* ordered Cd0.4Zn0.6O (space group R3m), Al(Zn) (site 1 of 3), 1 in every 9 substituted: DFT-PBE lattice constant a 3.365 Å, lattice constant c 42.64 Å, mean distance from the doped site to its 4 nearest neighbours 1.833 Å, change in volume per atom -0.782 %
* Zr4CN3 (space group R-3m), O(N) (site 2 of 2), 8.33% O substitution: DFT-PBEsol lattice constant a 3.245 Å, lattice constant c 31.68 Å, mean distance from the doped site to its 6 nearest neighbours 2.341 Å, change in volume per atom 0.066 %
* Ge-I, N(Ge), 3.12% N substitution: DFT-PBE lattice constant a 5.707 Å, mean distance from the doped site to its 4 nearest neighbours 2.142 Å, change in volume per atom -3.053 %
* Cd3TeO6 (space group P21/c): DFT-PBEsol lattice constant a 5.516 Å, lattice constant b 5.664 Å, lattice constant c 9.771 Å, β of the conventional cell 124.3 °; vs expt.: a = 5.499, b = 5.639 Å (X-ray diffraction, on the paper's own axes)
* ZrSi5N8 (space group I-4): DFT-PBE lattice constant a 6.715 Å, lattice constant c 6.657 Å
* BaSrTi2O6 (space group P4mm): DFT-PBE lattice constant a 3.961 Å, lattice constant c 8.190 Å
* La3LuO6 (space group P3m1): DFT-PBE lattice constant a 3.856 Å, lattice constant c 12.15 Å, density 7.300 g/cm³, mean distance to the nearest neighbour 2.354 Å, shortest distance between two atoms 2.145 Å
* TiSnSe4 (space group P-3m1), Br(Se) (next to 3 Ti), 1 in every 16 substituted: PBE+D3(BJ) lattice constant a 3.689 Å, lattice constant c 11.97 Å, mean distance from the doped site to its 3 nearest neighbours 2.720 Å, change in volume per atom 1.423 %
* GeSi2 (space group Cm), Mg(Si) (site 3 of 8), 12.5% Mg substitution: DFT-PBE lattice constant a 21.08 Å, lattice constant b 3.869 Å, lattice constant c 6.630 Å, mean distance from the doped site to its 4 nearest neighbours 2.654 Å, change in volume per atom 4.740 %
* carobbiite (KF): DFT-PBEsol lattice constant a 5.306 Å, density 2.583 g/cm³, mean distance to the nearest neighbour 2.653 Å, shortest distance between two atoms 2.653 Å; vs expt.: a = 5.31 Å (NaCl type, derived from density with Avogadro number 6.2e23, from measured density), density = 2.48 g/cm³ (NaCl type, 293 K)
* Mg2CdZnO4 (space group P4mm): DFT-PBE lattice constant a 3.129 Å, lattice constant c 9.015 Å
* Sn2GeSiO8 (space group C2/m): DFT (LDA) lattice constant a 8.994 Å, lattice constant b 5.985 Å, lattice constant c 4.519 Å